Computed values

| crystal | space group | theory | volume [Å³ per atom] | experimental value |
|---|---|---|---|---|
| tetragonal ThOS | No. 129 | DFT-r2SCAN | 18 | volume 17.62 Å³/atom (100 K, diffraction) |
| orthorhombic Sc3PtSi3 | No. 62 | DFT-r2SCAN | 17 | - |
| orthorhombic Ti2TaSn | No. 63 | DFT-r2SCAN | 18 | - |
| cristobalite-like BPO4 | - | r2SCAN+rVV10 | 10 | volume 10.38 Å³/atom (diffraction) |
| YHf4N4 | I4/m | DFT-r2SCAN | 13 | - |
| tetragonal Sc3Ag4 | No. 139 | DFT-r2SCAN | 19 | - |
| trigonal ordered Ge0.75Si0.25O2 | No. 154 | DFT-r2SCAN | 13 | - |
| rhombohedral PrThCo4 | No. 160 | DFT-r2SCAN | 16 | - |
| purple plague (AuAl2) | Fm-3m | revTPSS | 18 | volume 18.00 Å³/atom (diffraction) |
| trigonal SrTiTeO6 | No. 149 | DFT-r2SCAN | 14 | - |
| orthorhombic SmAuAs2 | No. 62 | DFT-r2SCAN | 21 | - |
| Na2GeP2 | Ibam | r2SCAN+rVV10 | 23 | - |
| rhombohedral In7Te10 | No. 155 | DFT-r2SCAN | 38 | volume 35.52 Å³/atom (diffraction) |
| hexagonal YbHg2 | No. 191 | DFT-r2SCAN | 24 | YbHg2 (P-3m1): volume 24.45 Å³/atom (diffraction) |
| Hf3Ti2Al3 | R-3m | DFT-r2SCAN | 18 | - |
| orthorhombic In4BiP3 | No. 38 | r2SCAN+rVV10 | 28 | - |
| BaZr4Te8 | R-3m | r2SCAN+rVV10 | 36 | - |
| hexagonal Re3Co | No. 194 | DFT-r2SCAN | 14 | - |
| tetragonal MnNi15Zn4 | No. 123 | DFT-r2SCAN | 11 | - |
| rhombohedral AlSe | No. 160 | DFT-r2SCAN | 26 | - |
| rhombohedral CuFeO3 | No. 148 | r2SCANh | 10 | - |
| SrSm2O4 | Fd-3m | DFT-r2SCAN | 18 | - |
| orthorhombic La3Pd5 | No. 63 | DFT-r2SCAN | 22 | - |
| triclinic Cu3Nb2O8 | No. 2 | r2SCAN+U | 12 | - |
| tetragonal YFe2B2 | No. 139 | DFT-r2SCAN | 12 | - |
| GdCo5 | P6/mmm | DFT-r2SCAN | 14 | volume 14.16 Å³/atom (diffraction) |
| cubic Ba3MgO | No. 221 | DFT-r2SCAN | 35 | - |
| antifluorite K2O | Fm-3m | r2SCAN+rVV10 | 21 | volume 22.22 Å³/atom (diffraction) |
| CsHoCdTe3 | Cmcm | r2SCAN+rVV10 | 37 | volume 36.72 Å³/atom (293 K, diffraction) |
| orthorhombic SiNCl | No. 29 | r2SCAN+D4 | 17 | - |
| rhombohedral Ba8Pt3P | No. 166 | DFT-r2SCAN | 47 | - |
| Sr2MnS3 | Pnma | r2SCAN+rVV10 | 24 | - |